Computed values

Formula	Space group	Case	Method	Remark	Result	expt.
GeSiO$_4$	Cmmm	neutral vacant Ge site (VGe), in-plane biaxial strain of +2%, (001)-oriented ({001} in the tetragonal setting), supercell size 24 atoms, elemental reference states	PBE	doubtful: it includes the strain energy of another functional's geometry	defect formation enthalpy ΔH$_f$ 10.02 eV	-
FeMgF$_4$	Cmmm	-	PBEsol	-	unit-cell edge length a 6.674 Å; length of lattice vector b 6.821 Å; c lattice constant 3.025 Å; crystal density 3.765 g/cc; average nearest-neighbor distance ⟨d$_{NN}$⟩ 1.996 Å; separation of the closest pair of atoms 1.983 Å	-
SnTiSrBaO$_6$	I-4	(100) slab, film 5.7 angstroms in thickness	PBEsol	-	surface formation energy 0.93 J m⁻²	-
zinc iodide	P4$_2$/nmc	-	HSE06@PBE	-	calculated direct gap E$_g$,dir 3.352 eV	ZnI2 (I41/acd): band gap = 4.75 eV
MoW$_3$GeSi$_7$	Pmm2	-	PBEsol	-	D(E) averaged from about 0.4 eV below to about 0.4 eV above E$_F$ 0.148 states/eV per atom	-
Al2PAs	Cm	(010) surface, 9.9 Å film	HSE06+D4	-	calculated direct gap E$_g$,dir 1.822 eV	-
Zn$_3$SiSe	P3m1	2D form, 1 ML	rev-vdW-DF2	doubtful	E$_{vac}$ − E$_F$ 4.69 eV	-
TaScGe$_4$	F222	-	PBE	-	D(E) averaged from about 0.2 eV below to about 0.2 eV above E$_F$ 0.352 states/eV per atom	-
chalcopyrite copper aluminum ditelluride	-	-	RPBE	doubtful: it includes the strain energy of another functional's geometry	formation energy per atom -0.36 eV per atom	-
CoLaSi	P4/nmm	(100) slab, film 10.0 angstroms in thickness	LDA	-	E$_{vac}$ − E$_F$ 3.19 eV	CoLaSi (P4/nmm): work function = 2.7 eV
CoLiF$_4$	P2$_1$/c	-	PBE	not the ground state	largest local magnetic moment (spin contribution) 3.115 μ_B	ordered moment = 3.62 μB (for Co, 2 K, neutron powder diffraction)
SrBaO$_2$	P4/mmm	(110) slab, film 10.9 angstroms in thickness	SevenNet-l3i5 (machine-learned potential)	-	surface formation energy 0.32 J m⁻²	-
ZrWSi$_2$	Pmc2$_1$	(010) slab, film 5.0 angstroms in thickness	r2SCAN	-	average nearest-neighbor distance ⟨d$_{NN}$⟩ 2.497 Å; distance between the top and bottom atomic planes of the slab 4.325 Å; separation of the closest pair of atoms 2.362 Å	-
Sn$_3$HfS$_6$Se$_2$	-	2D form	MACE-MPA-0 (machine-learned potential)	-	E$_{mix}$ (reference: Sn$_2$S$_3$Se and Hf$_2$S$_3$Se sheets of the same type) 34.35 meV atom⁻¹	-
AlB2-type HfB2	P6/mmm	C substituting for B, 1 in 16	PBEsol	-	energy of substitution 2.09 eV	-
Cu$_3$InO$_2$	P2	(100) slab, film 4.6 angstroms in thickness	PBE+U	-	E$_{vac}$ − E$_{VBM}$ 4.46 eV	-
PbAuY	F-43m	neutral antisite Au on the Y sublattice (AuY), relative to the pure elements, supercell of 24 atoms	PBEsol	-	defect formation enthalpy ΔH$_f$ 3.58 eV	-
Zn$_4$HgTe$_5$	R3m	-	MACE-MPA-0+D3(BJ) (machine-learned potential)	-	c$_{44}$ 15.51 GPa	-
Mo$_2$W$_2$Ta	C2/m	(100) slab, film 6.5 angstroms in thickness	PET-OMat-S (machine-learned potential)	-	surface formation energy 3.41 J m⁻²	-
NiAs-type titanium arsenide	-	(11-20) slab, film 5.4 angstroms in thickness	PBEsol	-	surface formation energy 1.71 J m⁻²	-
NiPdSi$_2$	P2$_1$/m	(001) slab, film 5.8 angstroms in thickness	rev-vdW-DF2	doubtful: the k-mesh, or the interpolation on it, may be too coarse	D(E) averaged from about 0.2 eV below to about 0.2 eV above E$_F$ 0.538 states/eV per atom	-
Ca$_4$PBiO	I4mm	neutral vacant P site (VP), relative to the pure elements, supercell of 35 atoms	MACE-MPA-0+D3(BJ) (machine-learned potential)	-	defect formation enthalpy ΔH$_f$ 4.09 eV	-
carbon	Fd-3m	(111) slab, d$_{slab}$ = 8.2 Å, hydrogen termination	rev-vdW-DF2	-	E$_{vac}$ − E$_{VBM}$ 3.98 eV	-
CSi$_3$	R3m	(11-20) slab, film 4.9 angstroms in thickness	PBEsol	-	E$_{vac}$ − E$_F$ 5.09 eV	-
WSiC$_2$	P3m1	P incorporated on the C sublattice (PC) (next to 4 Si), on 1 of 16 sublattice sites	LDA	doubtful: it includes the strain energy of another functional's geometry	energy of substitution 0.78 eV	-
rock salt hafnium nitride	Fm-3m	neutral vacant Hf site (VHf), supercell of 32 atoms, under hafnium-rich conditions	PBE	doubtful: it includes the strain energy of another functional's geometry	defect formation enthalpy ΔH$_f$ 1.93 eV	-
CuAu	-	(110)-oriented film, thickness ~10 Å, Ti replacing the outermost Au atoms	PBEsol	-	E$_{vac}$ − E$_F$ 4.03 eV	-
Hf3CN2	I4/mmm	-	PET-OMAD-S (machine-learned potential)	-	formation energy per atom -1.69 eV per atom	-
CoCuAl	F-43m	(110) surface, 7.7 Å film	PBEsol	-	D(E) averaged from about 0.2 eV below to about 0.2 eV above E$_F$ 0.831 states/eV per atom; spin polarization P close to the Fermi level -66.91 %; largest local magnetic moment (spin contribution) 1.662 μ_B	-
marcasite-type copper diselenide	-	(010) slab, film 15.3 angstroms in thickness	PBEsol	-	D(E) averaged from about 0.2 eV below to about 0.2 eV above E$_F$ 0.520 states/eV per atom	-
TiZrHf$_2$N$_4$Br$_4$	Fmm2	2D form, 2L	rev-vdW-DF2	doubtful	electron affinity 5.47 eV	-
iridium	-	(001)-oriented film, ~10 Å thick	PBE	-	D(E) averaged from about 0.2 eV below to about 0.2 eV above E$_F$ 1.010 states/eV per atom	-